Simulation summary

cubic TiS2 (Fd-3m) | GGA-PBEsol | volume 19 Å³/atom [experiment: TiS2 (C2/m): volume = 39.12 Å³/atom (diffraction)]
In2Ga2PAs3 (P3m1), at 2 GPa | r²SCAN | volume 24 Å³/atom
LaMo2Si2C (P4/mmm, no. 123) | r²SCAN | volume 16 Å³/atom
MnCo4Ga3 (R-3m, no. 166) | HSE (remark: doubtful: the run may have ended in a false, metastable or unconverged electronic or spin state) | volume 13 Å³/atom